According to rev-vdW-DF2, a two-dimensional structure of CuSnS2 [P4mm] (1-layer) (remark: doubtful) has a DOS within ~0.2 eV of EF of 0.264 states/eV per atom.

According to DFT (PBE), substitutional Cl on the Se site in TiSnSe [P3m1] (1 of 9 replaced) has a DOS within ~0.4 eV of EF of 0.636 states/eV per atom.

As measured, SiO2 (amorphous) has an electron affinity of 0.9 eV (298 K). At the DFT-LDA level, the (010) silica surface [Cc] (film thickness 13.2 Å) shows an electron affinity of 5.21 eV.

At the hybrid DFT (HSE06) level, a neutral Ti vacancy in ZrTiS4 [P-3m1] (24-atom cell) (remark: doubtful: the moment doesn't fit the electron count, so bands are partly filled on this k-mesh) shows a total spin moment ms of the cell of 0.999 μB and a largest local magnetic moment (spin contribution) of 0.138 μB.

At the r2SCAN+rVV10 level, the (11-20) surface of ZrNbN2 [P-6m2] (4.6 Å film) (remark: doubtful: it includes the strain energy of another functional's geometry) shows a surface energy per unit area of 2.77 J/m2.

At the DFT (PBEsol) level, the (110) indium nitride surface [F-43m] (film thickness 5.3 Å) shows an ionization potential of 5.24 eV.

At the DFT (PBE) level, the (010) surface of CaTi2O5 [Pmmn] (5.9 Å film) shows a ⟨dNN⟩ of 1.885 angstrom, a distance between the top and bottom atomic planes of the slab of 4.406 angstrom and a separation of the closest pair of atoms of 1.723 angstrom.

According to DFT (PBEsol), the (11-20) InGaAl2P4 surface [R3m] (film thickness 3.9 Å) has a ⟨dNN⟩ of 2.319 angstrom, a distance between the top and bottom atomic planes of the slab of 2.709 angstrom and a separation of the closest pair of atoms of 2.280 angstrom.

At the hybrid DFT (HSE06) level, In2Ga2SSe3 [P3m1] shows a calculated maximum gap around the Fermi energy of 1.449 eV and a calculated gap between the highest occupied and lowest unoccupied levels of 1.449 eV.

According to vdW-DF-cx, S substituting for Se (6-fold site) in Bi3Se4 [R-3m] (25% S) (remark: doubtful) has a DOS within ~0.4 eV of EF of 0.332 states/eV per atom.

At the PET-OMat-S (machine-learned potential) level, the (11-20) CdGa4As4S surface [R3m] (film thickness 8.0 Å) shows a surface energy per unit area of 0.49 J/m2.

At the DFT (PBE) level, a neutral P antisite on the As site (site 2 of 2) in ordered AlP0.25As0.75 [Amm2] (cell size N_atoms = 64) shows a calculated maximum gap around the Fermi energy of 1.305 eV and a calculated gap between the highest occupied and lowest unoccupied levels of 1.305 eV.

At the DFT (PBE) level, the (11-20) surface of Li4CdP2 [R-3m] (10.9 Å film) (remark: doubtful) shows a separation of the closest pair of atoms of 2.361 angstrom.

At the DFT-LDA level, a two-dimensional structure of AgBiOCl2 [Cmcm] (2 monolayers) (remark: doubtful: the cells may differ in a second way, such as a distortion that only some of them made, so their differences needn't come from the stated change) shows an ionization potential of 4.87 eV.

According to DFT (PBE), a thin film exposing the (001) face of Mg2ZnO3 (≈9-Å-thick layer, film plane {110} in the underlying cubic frame, outermost Mg exchanged for Cd) has a ⟨dNN⟩ of 2.126 angstrom, a thickness between the outermost atoms of 8.001 angstrom and a distance from a substituent to the closest unsubstituted atom of the slab of 2.146 angstrom.

Experimentally, CrSb (P63/mmc) has a volume of 19.88 Å³/atom (diffraction). At the CHGNet 0.3.0 (machine-learned potential) level, NiAs-type chromium antimonide shows an atomic volume of 20.0 Å3/atom.

At the AM05 level, a neutral vacant Sn site in tin dioxide [I-42d] (in the oxygen-rich limit, using a cell of 24 atoms) shows a defect formation enthalpy ΔHf of 6.33 eV.

According to r2SCAN+D3(BJ)-ATM, the (010) ScCu3In2O6 surface [C2/m] (film thickness 9.8 Å) has a calculated band gap of 0.87 eV.

According to DFT-LDA, substitutional La in bcc lithium (1 of 54 replaced) (remark: doubtful: it includes the strain energy of another functional's geometry) has an energy of substitution of 0.98 eV.

According to DFT (PBEsol), the (100) Ga2AlP3 surface [I-4m2] (film thickness 5.8 Å) has a ⟨dNN⟩ of 2.338 angstrom, a distance between the top and bottom atomic planes of the slab of 4.281 angstrom and a separation of the closest pair of atoms of 2.320 angstrom.

According to DFT (PBEsol), Ba2SnTiO6 [P4/mmm] has a length of lattice vector a of 5.732 angstrom, a c of 4.073 angstrom, a ρ_calc of 6.667 g/cm3, a ⟨dNN⟩ of 2.169 angstrom and a Ba–neighbour distance averaged over the 12 closest atoms of 2.871 angstrom.

According to DFT (PBEsol), a neutral vacant Ge site (next to 1 Ge and 3 Sn) in ordered Sn0.3Ge0.3Si0.4 [Cm] (supercell size: 30 atoms, reference: pure elements) (remark: doubtful: it includes the strain energy of another functional's geometry) has a defect formation enthalpy ΔHf of 1.60 eV.

At the RPBE+D3 level, the (111) lanthanum hexaboride surface [Pm-3m] (film thickness 4.8 Å) shows an ionization potential of 3.96 eV.

Experimentally, Cu2O (Pn-3m) has a longitudinal speed of sound of 4.5 km/s (single crystal) and a Debye temperature of 188 K (cuprite, 298 K). At the optB88-vdW level, Cu2O [Pn-3m] shows a longitudinal sound speed in the polycrystalline material of 4.464 km s⁻¹, a transverse elastic wave velocity in the polycrystal of 0.803 km s⁻¹ and a Debye temperature derived from elastic moduli of 115.4 K.